Calculated properties

According to PET-OMat-S (machine-learned potential), Rh6Cu3SnSi2 [Immm] has a heat of formation of -0.46 eV atom⁻¹.
According to PBEsol, TiSi2C3 [P63mc] (+2% uniaxial strain along [0001]) has a volume per atom of 11.3 Å3/atom.
According to r2SCAN+D3(BJ), ordered AgBr0.5I0.75Cl0.75 [Cm] has an average DOS within approximately ±0.4 eV of the Fermi level of 0.599 states/eV per atom, a highest phonon frequency at q = 0 for the cell used in the calculation of 239.6 cm-1 and a ΔE_mix vs. Pm Ag2BrCl3 and Pm Ag2BrI3 of -4.824 meV/atom.
According to r2SCAN, CaPd2Sn [R-3m] (remark: without LO-TO splitting) has a maximum zone-center phonon frequency (no LO-TO splitting) of 215 cm-1.
At the PBEsol level, ordered Ge0.25Si0.75C [P-4m2] (remark: without LO-TO splitting) shows a maximum zone-center phonon frequency (no LO-TO splitting) of 889 cm-1.
In the lab, Ti3S (phase not stated) shows a band gap of 0 eV (metallic, no gap). According to optB88-vdW, Ti3S [Cmcm] has a computed band-gap energy of 0.00 eV.
According to HSE06+D3, H2HgF4 [C2/m] (pressure: 3 GPa) (remark: doubtful: two programs disagree under rVV10) has a computed band-gap energy of 4.29 eV.
According to PET-MAD-S 1.6+D3(BJ) (machine-learned potential), Bi3SbP4S4 [P1] has a volume per atom of 26.8 Å3/atom.
At the PBEsol level, Ca2ZnAl [Cmcm] shows a ρ(300 K) of 31.5 micro-ohm cm.
At the r2SCAN level, TaNiSi [P-62m] shows a heat of formation of -0.61 eV atom⁻¹.
Experiment gives unstrained Na3InP2 (P21/c) a band gap of 1.37 eV (powder, UV-Vis reflectance). At the TASK level, Na3InP2 [Ibam] (under biaxial strain of -3% in the (001) plane) shows a computed band-gap energy of 2.16 eV.
At the optPBE-vdW level, RbNaZnS2 [C2/c] shows a heat of formation of -1.17 eV atom⁻¹.
At the HSE12 level, Pt2Cd [P-3m1] (in the unit cell of Pt2Ag) shows a computed band-gap energy of 0.00 eV.
According to r2SCAN, VB [Pnma] has an average DOS within approximately ±0.2 eV of the Fermi level of 0.261 states/eV per atom and a relative energy vs. the Cmcm polymorph of 8.88 meV/atom.
According to rVV10, Ga3TeSe2 [Cm] ((001) plane strained biaxially by +1%, remaining dimensions unchanged) has a strain energy Es of 1.162 meV/atom and a mean biaxial stress (tension positive) of 0.650 GPa.
When unstrained SiC (3-layer polytype, F-43m) is measured, the highest zone-centre phonon is 795 cm⁻¹ (Raman). At the r2SCAN level, 21R-SiC [R3m] (+3.6% axial strain in the [1-100] direction) (remark: without LO-TO splitting) shows a maximum zone-center phonon frequency (no LO-TO splitting) of 948 cm-1.